Simulation summary

When AlCuInTi (P4mm) (same cell size and shape as MnCuInAl) is calculated with PBE, the density of states within about 0.2 eV of the Fermi energy is 0.564 states/eV per atom and the average Fermi velocity is 3.324 10⁵ m/s.

We ran RPBE on NiFe (R-3m) (+1.5% biaxial strain in the (0001) plane) and found that its density of states within about 0.2 eV of the Fermi energy is 0.887 states/eV per atom, its average Fermi velocity is 3.476 10⁵ m/s, its degree of spin polarisation around E_F is -60.01 % and its maximum local spin moment is 2.513 Bohr magnetons. Experimentally, unstrained Fe0.5Ni0.5 (alloy, Fm-3m) has an ordered moment of 2.6 μB (for Fe, neutron diffraction and magnetometry).

We ran PBE on Hg2Ca2AsSb (P4mm) and found that its density of states within about 0.2 eV of the Fermi energy is 0.135 states/eV per atom.

When CHf₃N₂ (P-3m1) is calculated with PBEsol, the density of states within about 0.2 eV of the Fermi energy is 0.271 states/eV per atom.

When MnO₄W (Cmmm) is calculated with PW91, the density of states within about 0.2 eV of the Fermi energy is 0.338 states/eV per atom, the degree of spin polarisation around E_F is 38.29 % and the maximum local spin moment is 3.617 Bohr magnetons. Experiment gives MnO4W (wolframite, monoclinic P2/c) an ordered moment of 4.5 μB (for Mn, 9 K, neutron diffraction).

We ran PBE on N₃Nb₂Zr (P-3m1) and found that its density of states within about 0.2 eV of the Fermi energy is 0.448 states/eV per atom.

We ran WC on rocksalt CSi and found that its density of states within about 0.2 eV of the Fermi energy is 0.141 states/eV per atom.

When L12 Ni3Pd (Pm-3m) is calculated with r2SCAN, the density of states within about 0.2 eV of the Fermi energy is 1.261 states/eV per atom, the degree of spin polarisation around E_F is -79.35 %, the isotropic shear modulus μ (Hill approximation) is 88.98 GPa, the E_Hill is 233.2 GPa, the elastic stiffness coefficient c11 is 288.7 GPa and the elastic stiffness coefficient c12 is 163.1 GPa.

When Re2CuGa (P4/mmm) is calculated with PBEsol, the density of states within about 0.2 eV of the Fermi energy is 0.705 states/eV per atom and the average Fermi velocity is 4.773 10⁵ m/s.

We ran PBE+D3 on hcp Ag (P63/mmc) and found that its density of states within about 0.2 eV of the Fermi energy is 0.287 states/eV per atom and its ΔE vs. FCC is 2.75 meV atom⁻¹.

We ran r2SCAN on Co₂GePd₂Si₃ (Pm) and found that its density of states within about 0.2 eV of the Fermi energy is 0.286 states/eV per atom.

When AgAu₂Pt₃ (C2) (+1.6% isotropic strain within the (001) plane) is calculated with optB88-vdW, the density of states within about 0.2 eV of the Fermi energy is 0.686 states/eV per atom.